Experimentally, Ru (P63/mmc) has a volume of 13.55 Å³/atom (diffraction). When hcp elemental ruthenium (P63/mmc) is calculated with GFN1-xTB (tight binding), the volume per atom is 14 Å³/atom. We ran DFT-PBEsol on zinc-blende Si0.5Ge0.5 and found that its volume per atom is 21 Å³/atom. We ran revPBE on BC2As (Pmm2) and found that its volume per atom is 10 Å³/atom. We ran MACE-MPA-0 (machine-learned potential) on GaIn3O6 (R3) and found that its volume per atom is 12 Å³/atom. When CdHgZnTe3 (P3m1) (-1.2% (0001) biaxial strain) is calculated with Stillinger-Weber (force field), the volume per atom is 31 Å³/atom. In the lab, Si (Fd-3m) shows a volume of 20.02 Å³/atom (300 K, diffraction). When diamond cubic elemental silicon (Fd-3m) is calculated with DFT-PBE, the volume per atom is 20 Å³/atom. Experiment gives Ti (Im-3m) a volume of 17.68 Å³/atom (298 K, diffraction). When β-titanium is calculated with revPBE, the volume per atom is 18 Å³/atom. When ordered Mg0.25Cd0.25Zn0.5O (P3m1) (+2.25% (0001) biaxial strain) is calculated with DFT-PBE, the volume per atom is 14 Å³/atom. When ordered Ba0.5Sr0.5HfO3 (P4/mmm) (uniaxial strain ∥ [001]: +1%) is calculated with DFT-PBE, the volume per atom is 15 Å³/atom. When TiMoS2Te2 (P-6m2) (+0.5% (0001) biaxial strain) is calculated with DFT (LDA), the volume per atom is 21 Å³/atom. We ran PET-MAD-S 1.6 (machine-learned potential) on YIn2N3 (P-3m1) and found that its volume per atom is 13 Å³/atom. When MgZrO3 (P4mm) is calculated with DFT-PBEsol, the volume per atom is 14 Å³/atom.